First-principles data

When Ba₂TlTeO₆ (C2/m) is calculated with r²SCAN, the V/N is 15.8 Å³ per atom. We ran r2SCAN+rVV10, from the optical spectrum on Nb₃S₄ (niobium sulfide) (P6₃/m) and found that its free-carrier plasma frequency ωp is 1.76 eV. We ran r2SCAN, of the electrons alone, at long wavelengths on CsAuS₂ (cesium gold sulfide) (P4/mbm) and found that its birefringence is 1.009 and its refractive index is 2.398. We ran r2SCAN+rVV10 with independent particles and r2SCAN+rVV10's gap, at long wavelengths on CaSnTe₂ (calcium tin telluride) (P4/mmm) (gap: own, wavelength: 589, thickness: 500) and found that its static refractive index in the independent-particle approximation is 4.74 and its zero-frequency birefringence at the independent-particle level is 0.373. When Hf₂N₂Se (Immm) is calculated with r²SCAN, the density is 8.82 g cm⁻³, the energy above the lowest-energy combination of other phases is 34 meV per atom and the cohesive energy is 6.83 eV atom⁻¹. We ran derived from perturbation theory for the dielectric response (r2SCAN) on BiTeBr (Pnma) and found that its greatest of the three principal refractive indices is 3.70 and its ⟨Z*⟩(Bi) is 4.67 e. We ran PBEsol on Cs2LiAlCl6 (Fm-3m) and found that its optical permittivity ε_opt is 3.13, its lowest Γ-point optical vibrational wavenumber is 59 cm^-1, its highest optical phonon frequency for q → 0 including the nonanalytic term is 371 cm^-1 and its mean polar phonon frequency is 102 cm^-1. When BiSI (P3m1) is calculated with r2SCAN+D4, the net magnetization is 0.00 μ_B/atom. We ran r²SCAN on Mg₃GaN₃ (magnesium gallium nitride) (R3m) and found that its maximum thickness-extensional electromechanical coupling coefficient k_t² is 0.1 %, its maximum d33 over all orientations is 1.4 pC/N, its highest longitudinal piezoelectric stress constant is 0.19 C/m², its max. g33 over all orientations is 15.4 mV m/N, its piezoelectric d coefficient for hydrostatic loading is 0.7 pC/N and its maximum shear piezoelectric coefficient over all crystal orientations is 2.9 pC/N. We ran HSE06 on K2Tl2V2O7 (P-3m1) and found that its calculated Eg (direct) is 3.17 eV and its calculated band-gap energy (incl. SOC) is 2.93 eV. When anatase TiO2 (I41/amd) is calculated with GW (G₀W₀@r2SCAN), the calculated band gap is 3.73 eV. As measured, it has a band gap of 3.2 eV (anatase). We ran r²SCAN on ThRh₃B (thorium rhodium boride) (Pm3̄m) and found that its V/N is 15.4 Å³ per atom. When Zr₇Sb (zirconium antimonide) (P6̄m2) is calculated with r2SCAN+rVV10, the formation energy per atom is -0.19 eV atom⁻¹. We ran r²SCAN on ThV₂O₉Se (Pbcm) and found that its V/N is 13.7 Å³ per atom. Measurements on it find a volume of 13.62 Å³/atom (100 K, diffraction). We ran r²SCAN on CdZrO₃ (cadmium zirconium oxide) (R3c) (temperature: 300) and found that its highest principal lattice thermal conductivity (LTC) at room temperature from an r2SCAN phonon BTE calculation is 5.75 W/(m K), its lowest principal lattice thermal conductivity at room temperature from the phonon Boltzmann equation with r2SCAN force constants is 5.75 W/(m K), its κL anisotropy (max/min) at room temperature from the r²SCAN phonon BTE is 1.00, its Tr(κL)/3 of the isotopically pure material at room temperature (BTE, r2SCAN functional) is 5.79 W/(m K), its mode-averaged phonon linewidth normalized by frequency at room temperature with the r2SCAN meta-GGA is 3.2 % and its r2SCAN BTE coherent share of κ_lat at room temperature is 8 %. We ran r²SCAN on LiPHF5 (P-1) and found that its energy above the lowest-energy combination of other phases is 30 meV per atom.